First-principles data

Cs2Pt3Te4 [Fmmm], neutral O interstitial, 36-atom cell by GGA-PBEsol => computed maximum gap around the Fermi energy 0.544 eV, computed energy of the lowest unoccupied state relative to the highest occupied state 0.544 eV
SrCuAs [P63/mmc] by TASK => computed maximum gap around the Fermi energy 0.473 eV, computed energy of the lowest unoccupied state relative to the highest occupied state 0.473 eV
NaGeP [R3m], neutral phosphorus vacancy defect, 48-atom simulation cell by B3LYP (remark: doubtful) => computed maximum gap around the Fermi energy 0.448 eV, computed energy of the lowest unoccupied state relative to the highest occupied state 0.448 eV, total spin moment per cell 1 Bohr magnetons
Mo3VTe8 [P-6m2] by HSE => computed maximum gap around the Fermi energy 0.497 eV, computed energy of the lowest unoccupied state relative to the highest occupied state 0.497 eV, maximum local spin moment 1.489 Bohr magnetons
MgAg2SiSSe3 [Cm], gold at the silver position, 1-in-8 replacement by r²SCAN+rVV10 => computed maximum gap around the Fermi energy 1.380 eV, computed energy of the lowest unoccupied state relative to the highest occupied state 1.380 eV
InGa5S6 [P3m1], cadmium at the indium position, 1-in-4 replacement by MGGAC => computed maximum gap around the Fermi energy 1.959 eV, computed energy of the lowest unoccupied state relative to the highest occupied state 0.000 eV
SnSi6Ge7 [Cm], carbon at the germanium position (site 7 of 7), 1-in-21 replacement by HSE => computed maximum gap around the Fermi energy 0.740 eV, computed energy of the lowest unoccupied state relative to the highest occupied state 0.740 eV
AgGaTe2 [P-4m2], lead at the silver position, 1-in-8 replacement by HSE => computed maximum gap around the Fermi energy 0.522 eV, computed energy of the lowest unoccupied state relative to the highest occupied state 0.000 eV [experimental value: undoped AgGaTe2 (I-42d): band gap 1.32 eV]
NaBa3RuO6 [R-3c] by DD-r²SCANH (remark: not the ground state) => computed maximum gap around the Fermi energy 3.179 eV, computed energy of the lowest unoccupied state relative to the highest occupied state 3.179 eV, maximum local spin moment 1.894 Bohr magnetons
Ba2MgSeO6 [Fm-3m] by BLYP => computed maximum gap around the Fermi energy 2.201 eV, computed energy of the lowest unoccupied state relative to the highest occupied state 0.967 eV
antifluorite Mg2Ge by HSE => computed maximum gap around the Fermi energy 0.543 eV, computed energy of the lowest unoccupied state relative to the highest occupied state 0.543 eV [experimental value: band gap 0.53 eV (300 K, indirect)]
CaMg2Al2N4 [Cm], O substituting for N (site 3 of 4), 3.12% O by AM05 => computed maximum gap around the Fermi energy 2.115 eV, computed energy of the lowest unoccupied state relative to the highest occupied state 0.000 eV
stannite-type Cu2HgGeS4, cobalt at the mercury position, 1-in-4 replacement by CAM-B3LYP => computed maximum gap around the Fermi energy 4.097 eV, computed energy of the lowest unoccupied state relative to the highest occupied state 4.097 eV, total spin moment per cell 3 Bohr magnetons, maximum local spin moment 2.623 Bohr magnetons [experimental value: undoped Cu2HgGeS4 (high-temperature orthorhombic, Pmn21): band gap 1.6 eV]
Mg3Cd5S8 [R3m] by HSE => computed maximum gap around the Fermi energy 2.677 eV, computed energy of the lowest unoccupied state relative to the highest occupied state 2.677 eV
akimotoite (MgSiO3) [R-3], ruthenium at the silicon position, 1-in-14 replacement by DD-r²SCANH (remark: doubtful) => computed maximum gap around the Fermi energy 4.703 eV [experimental value: undoped MgSiO3 (enstatite, Pbca): band gap 8.8 eV (300 K, normal-incidence specular reflectance)]
teepleite (Na2H4BO4Cl), bromine at the chlorine position, 1-in-4 replacement by RS-DDH => computed maximum gap around the Fermi energy 9.034 eV, computed energy of the lowest unoccupied state relative to the highest occupied state 9.034 eV
Cd2GeAs4 [Pnma], thallium at the germanium position, 1-in-4 replacement by GGA-PBEsol (remark: doubtful: the k-points may have missed a band edge, or a crossing of bands) => computed maximum gap around the Fermi energy 0.267 eV
MgCd2SSe2 [Imm2], bismuth at the selenium position, 1-in-10 replacement by r²SCAN (remark: doubtful) => computed maximum gap around the Fermi energy 0.489 eV
Na3MoO3F3 [R3] by HSE => computed maximum gap around the Fermi energy 5.593 eV, computed energy of the lowest unoccupied state relative to the highest occupied state 5.593 eV
chalcopyrite MgSiP2, molybdenum at the magnesium position, 25% Mo substitution by r²SCAN => computed maximum gap around the Fermi energy 0.548 eV, computed energy of the lowest unoccupied state relative to the highest occupied state 0.000 eV [experimental value: undoped MgSiP2 (chalcopyrite, I-42d): band gap 2.34 eV (UV-vis-NIR transmittance)]
ilmenite CdSnO3 [R-3], yttrium at the cadmium position, 1-in-8 replacement by HSE => computed maximum gap around the Fermi energy 2.728 eV, computed energy of the lowest unoccupied state relative to the highest occupied state 0.000 eV [experimental value: undoped CdSnO3 (ilmenite, R-3): band gap 3.07 eV]
β-Si3N4, beryllium at the silicon position, 1-in-18 replacement by DSH (remark: doubtful: the moment doesn't fit the electron count, so bands are partly filled on this k-mesh) => computed maximum gap around the Fermi energy 3.933 eV, computed energy of the lowest unoccupied state relative to the highest occupied state 0.000 eV, total spin moment per cell 1.5 Bohr magnetons, maximum local spin moment 0.543 Bohr magnetons [experimental value: undoped Si3N4 (amorphous): band gap 5.0 eV (approximate value)]
ordered Sn0.25Si0.25Ge0.5 [Amm2], neutral germanium-on-tin antisite (next to 4 Ge), 32-atom simulation cell by HSE => computed maximum gap around the Fermi energy 0.442 eV, computed energy of the lowest unoccupied state relative to the highest occupied state 0.442 eV
LuF3 [Pm-3m] by r²SCAN-L => computed maximum gap around the Fermi energy 6.254 eV, computed energy of the lowest unoccupied state relative to the highest occupied state 6.254 eV
NaSnBr3, nanosheet by GGA-PBEsol => computed maximum gap around the Fermi energy 2.225 eV, computed energy of the lowest unoccupied state relative to the highest occupied state 2.225 eV
Zn6S2Se3Te [P-4m2], neutral Zn vacancy (site 3 of 3), 24-atom cell by HSE => computed maximum gap around the Fermi energy 2.192 eV, computed energy of the lowest unoccupied state relative to the highest occupied state 0.000 eV
hexagonal YGaO3 [P63cm] by HSE => computed maximum gap around the Fermi energy 4.755 eV, computed energy of the lowest unoccupied state relative to the highest occupied state 4.755 eV
HfZr3S6Se2 [P2/m], vanadium at the zirconium position (site 3 of 3), 1-in-6 replacement by HSE06+D3(BJ) (remark: doubtful) => computed maximum gap around the Fermi energy 0.536 eV
GaAl6P4As3 [Imm2], Si substituting for P (site 2 of 2), 1 in 8 by r²SCAN+D3(BJ) => computed maximum gap around the Fermi energy 1.218 eV, computed energy of the lowest unoccupied state relative to the highest occupied state 0.000 eV
Zr2TiS4Se2 [Cm], neutral sulfur vacancy defect (site 4 of 4), 36-atom simulation cell by LDA => computed maximum gap around the Fermi energy 0.565 eV, computed energy of the lowest unoccupied state relative to the highest occupied state 0.000 eV
MgCoF5 [C2/c] by HSE (remark: not the ground state) => computed maximum gap around the Fermi energy 3.794 eV, computed energy of the lowest unoccupied state relative to the highest occupied state 3.794 eV, maximum local spin moment 3.324 Bohr magnetons
ZnGa2Se4 [P-42m], bismuth at the selenium position, 1-in-16 replacement by HLE17 => computed maximum gap around the Fermi energy 0.682 eV, computed energy of the lowest unoccupied state relative to the highest occupied state 0.682 eV [experimental value: undoped ZnGa2Se4 (defective stannite, I-42m): band gap 2.32 eV (single crystal, 298 K, optical absorption)]